AuCaBa2 (Pmmn), ε_biax = -1.6% in the (100) plane | DFT-PBEsol | near-Fermi-level density of states (DOS, window half-width ≈ 0.2 eV): 1.069 states/eV per atom | E(ε) − E(0): 2.066 meV atom⁻¹ | ⟨σ∥⟩ (tension positive): -0.468 GPa
NiRb2Br5 (I4mm) | PET-OMat-S (machine-learned potential) | frequency of the lowest Γ-point optical mode (negative values denote imaginary frequencies): 26.72 cm-1
Al4Ru5Ti (P4/mmm), at 5 gigapascals | LAK | near-Fermi-level density of states (DOS, window half-width ≈ 0.2 eV): 0.663 states/eV per atom
calcite-type FeBO3 (R-3c), uniaxially strained by +1% along [0001] | SevenNet-0 (machine-learned potential) | V/N: 9.4 Å^3/atom; vs expt.: unstrained FeBO3 (R-3c): volume 8.95 Å³/atom (diffraction)
CrNbTi2C3 (Cm), using the Ti2TaNbC3 cell parameters | TM | theoretical Eg: 0.00 eV
NiIr3Ga4 (Im-3m) | PET-OMat-S (machine-learned potential) | heat of formation: -0.35 eV atom⁻¹
MgSc5Ni3Au3 (Imm2) | DFT-r2SCAN | V/N: 17.4 Å^3/atom
AlCu2BSe4 (Ama2) | PET-OMat-S (machine-learned potential) | heat of formation: -0.31 eV atom⁻¹
TiSc2Mg2 (I4/mmm) | PET-OMAD-S (machine-learned potential) (remark: doubtful: it relaxed to a cell whose proportions differ from the given one's by over 8%) | GH: 24.60 GPa | isotropic Young's modulus in the Voigt–Reuss–Hill (VRH) scheme: 63.33 GPa | second-order elastic constant C11: 98.05 GPa | second-order elastic constant C12: 7.39 GPa | second-order elastic constant C13: 41.95 GPa | second-order elastic constant C33: 68.17 GPa
scheelite-type WSrO4 | DFT-HSE06 | theoretical smallest direct gap: 6.087 eV
Co5RuW2 (Amm2) | DFT-PBEsol | V/N: 11.6 Å^3/atom
Cd3PbSSe3 (P3m1) | DFT-HSE06 | heat of formation: -0.63 eV atom⁻¹
Pb2PdAgPt4 (I4/mmm) | DFT-r2SCAN | near-Fermi-level density of states (DOS, window half-width ≈ 0.2 eV): 0.438 states/eV per atom
AlCu2Sr2 (R-3m), ε_biax = -1.2% in the (0001) plane | r2SCAN+SOC | near-Fermi-level density of states (DOS, window half-width ≈ 0.2 eV): 0.645 states/eV per atom | ⟨σ∥⟩ (tension positive): -1.429 GPa
Cr3NiP4 (Cc) | DFT-PBEsol | total magnetic moment per atom: 0.18 μB per atom
coesite (SiO2) | DFT-r2SCAN | harmonic mean of the directional hole effective masses: 3.487 m_e
SnCu2Te3 (Imm2), ε_biax = +1.5% in the (010) plane | HISS (remark: doubtful) | theoretical Eg: 0.49 eV
InMnGaH6 (P312) | MS2 | heat of formation: 0.16 eV atom⁻¹
AlB2-type TaB2 | rev-vdW-DF2 | theoretical Eg: 0.00 eV; vs expt.: band gap 0 eV (metallic, no gap)
RuGd3O7 (Cmcm), ε_biax = -2.25% in the (010) plane | DFT-PBEsol | largest on-site spin moment: 6.795 μB | E(ε) − E(0): 14.83 meV atom⁻¹ | ⟨σ∥⟩ (tension positive): -8.076 GPa
GaNiSc2 (P4/mmm) | MACE-MPA-0 (machine-learned potential) | bulk modulus: 84 GPa
GaAuSeTe (R3m), using the TlGaSeTe cell parameters | HISS+SOC | theoretical Eg: 0.00 eV
AgCN (R3m) | HSE06+D3 | effective mass of electrons: 0.66 m_e
ScNa2PSe2S2 (P2/m) | DFT-PBEsol | heat of formation: -1.03 eV atom⁻¹
Rh6NdGe4 (P-6m2) | AM05 (remark: 4f levels left out) | theoretical Eg: 0.00 eV
CoNi7 (Fm-3m) | AM05 | near-Fermi-level density of states (DOS, window half-width ≈ 0.2 eV): 1.563 states/eV per atom | spin polarization ratio near the Fermi energy: -80.45 % | largest on-site spin moment: 1.627 μB
Al3InP2SbAs (Cm), ε_biax = +1% in the (100) plane | optPBE-vdW | effective mass of electrons: 0.14 m_e
Tl2CdGeS4 (I-42m) | GLLB-SC | effective mass of electrons: 0.50 m_e
Al3Pd5 (Cmmm) | EAM (force field) (remark: doubtful: it relaxed to a cell whose proportions differ from the given one's by over 8%) | frequency of the lowest Γ-point optical mode (negative values denote imaginary frequencies): 76.38 cm-1
SrLa2Te2F4 (I4/mmm) | HSEsol | theoretical Eg: 1.18 eV
AgNb5 (Cmmm), uniaxially strained by +1.6% along [001] | DFT (LDA) | near-Fermi-level density of states (DOS, window half-width ≈ 0.2 eV): 0.968 states/eV per atom
FrKLaAgCl6 (F-43m) | DFT-HSE06 | heat of formation: -1.96 eV atom⁻¹